Q: What does MS-PBEl give for In substituting for Zn (site 5 of 5) in CdZn5S2Se4 in P1 (1 in 10)?
A: The computed widest gap near the Fermi level is 1.179 eV and the computed gap between filled and empty levels is 0.000 eV.

Task: estimate the BEEF-vdW result for Cr substituting for Mg in geikielite (MgTiO3) in R-3 (1 in 14) (remark: doubtful).
Answer: computed widest gap near the Fermi level 1.673 eV
Experimentally, undoped MgTiO3 (geikielite, R-3) has a band gap of 3.7 eV.

Task: estimate the HSE result for KLaTi2O6 (potassium lanthanum titanium oxide) in P4/mmm, #123.
Answer: computed widest gap near the Fermi level 3.323 eV and computed gap between filled and empty levels 3.323 eV

Q: What does HSE give for a neutral Ga-on-As antisite defect in In3GaP3As in Amm2, #38 (32-atom supercell) (remark: doubtful: the moment doesn't fit the electron count, so bands are partly filled on this k-mesh)?
A: The computed widest gap near the Fermi level is 0.364 eV, the computed gap between filled and empty levels is 0.000 eV, the net spin moment of the cell is 0.999 μB and the largest spin moment on one atom is 0.154 μB.

Q: What does AK13 give for Si substituting for P in ZnSnPSb in Cc, #9 (doped with 25% silicon)?
A: The computed widest gap near the Fermi level is 0.571 eV and the computed gap between filled and empty levels is 0.000 eV.

Q: What does r²SCAN give for In2SSe2 in I41md, #109?
A: The computed widest gap near the Fermi level is 1.860 eV and the computed gap between filled and empty levels is 1.860 eV.

Q: What does HSE give for a neutral P-on-In antisite (site 1 of 3) in InAlP2 in Cm (36-atom cell) (remark: doubtful)?
A: The computed widest gap near the Fermi level is 1.056 eV.
In experiments on In0.5Al0.5P (zincblende random alloy, F-43m), the smallest direct gap is 2.6 eV (film, low-temperature optical absorption).

Task: estimate the HSE result for Cd substituting for Ga (site 4 of 4) in Ga7N2P5 in I-4m2, #119 (doped with 7.14% cadmium).
Answer: computed widest gap near the Fermi level 0.634 eV and computed gap between filled and empty levels 0.000 eV

Task: estimate the DFT-LDA result for Y6ScGaN8 (yttrium scandium gallium nitride) in R-3m, #166.
Answer: computed widest gap near the Fermi level 0.236 eV and computed gap between filled and empty levels 0.236 eV

Q: What does GGA-PBEsol give for Cl substituting for F in Ag2H2OFI in P21, #4 (substituted fraction x = 1/4)?
A: The computed widest gap near the Fermi level is 1.268 eV and the computed gap between filled and empty levels is 1.268 eV.

Task: estimate the HSE result for AcZn2PN4 in I-42m, #121.
Answer: computed widest gap near the Fermi level 2.699 eV and computed gap between filled and empty levels 2.699 eV

Task: estimate the HSE result for H substituting for O (5-fold site) in BaAl2O4 (barium aluminum oxide) in P6322, #182 (substituted fraction x = 1/24).
Answer: computed widest gap near the Fermi level 4.379 eV, computed gap between filled and empty levels 0.762 eV, net spin moment of the cell 1 μB and largest spin moment on one atom 0.028 μB
When undoped BaAl2O4 (P63) is measured, the band gap is 5.8 eV (approximate).

Q: What does DFT-LDA give for a 2D sheet of AuAlClBr3?
A: The computed widest gap near the Fermi level is 3.021 eV and the computed gap between filled and empty levels is 3.021 eV.

Task: estimate the HSE result for a neutral vacancy on the Fe sublattice (site 2 of 2) in LiFeO3 (lithium iron oxide) in P1, #1 (30-atom supercell) (remark: not the ground state; doubtful).
Answer: computed widest gap near the Fermi level 1.739 eV, computed gap between filled and empty levels 1.739 eV, net spin moment of the cell 10 μB and largest spin moment on one atom 2.460 μB

Q: What does r2SCAN+rVV10 give for As substituting for Te (site 3 of 6) in MgCd2Zn3Te6 in Pmm2 (1 in 12)?
A: The computed widest gap near the Fermi level is 1.538 eV and the computed gap between filled and empty levels is 0.000 eV.

Task: estimate the AM05+U result for a neutral vacancy on the H sublattice (1-fold site) in BaMg2FeH8 (barium magnesium iron hydride) in P-3m1, #164 (36-atom supercell).
Answer: computed widest gap near the Fermi level 1.264 eV and computed gap between filled and empty levels 1.264 eV

Task: estimate the GGA-PBEsol result for neutral O at an interstitial site in Rb3PoH in R-3m, #166 (35-atom supercell).
Answer: computed widest gap near the Fermi level 1.404 eV and computed gap between filled and empty levels 1.404 eV

Task: estimate the HISS result for davemaoite (CaSiO3) in Pm-3m, #221.
Answer: computed widest gap near the Fermi level 7.323 eV and computed gap between filled and empty levels 7.323 eV

Task: estimate the HSE result for Bi substituting for Te (site 1 of 4) in a sheet of Sb2STe2 (1 in 8).
Answer: computed widest gap near the Fermi level 0.817 eV and computed gap between filled and empty levels 0.000 eV

Task: estimate the r2SCAN0 result for a neutral vacancy on the S sublattice (site 1 of 3) in Li2SnGeS4 in Cm, #8 (32-atom supercell).
Answer: computed widest gap near the Fermi level 3.286 eV and computed gap between filled and empty levels 3.286 eV

Q: What does HSE give for Pt substituting for Si in wadsleyite (Mg2SiO4) (substituted fraction x = 1/8)?
A: The computed widest gap near the Fermi level is 2.335 eV, the computed gap between filled and empty levels is 2.204 eV, the net spin moment of the cell is 2 μB and the largest spin moment on one atom is 0.855 μB.
Experimentally, undoped Mg2SiO4 (forsterite, Pnma) has a band gap of 7.8 eV.

Task: estimate the HSE result for a neutral vacancy on the Pb sublattice in PbCd2Te3 (lead cadmium telluride) in Pmn21, #31 (24-atom supercell).
Answer: computed widest gap near the Fermi level 0.450 eV and computed gap between filled and empty levels 0.000 eV

Q: What does DD-r2SCANH give for a neutral vacancy on the H sublattice in BaHAt in P4/nmm, #129 (24-atom supercell)?
A: The computed widest gap near the Fermi level is 2.136 eV, the computed gap between filled and empty levels is 1.947 eV, the net spin moment of the cell is 1 μB and the largest spin moment on one atom is 0.025 μB.

Q: What does HSE give for Cs2HgF4 (cesium mercury fluoride) in I4/mmm, #139?
A: The computed widest gap near the Fermi level is 3.801 eV and the computed gap between filled and empty levels is 3.801 eV.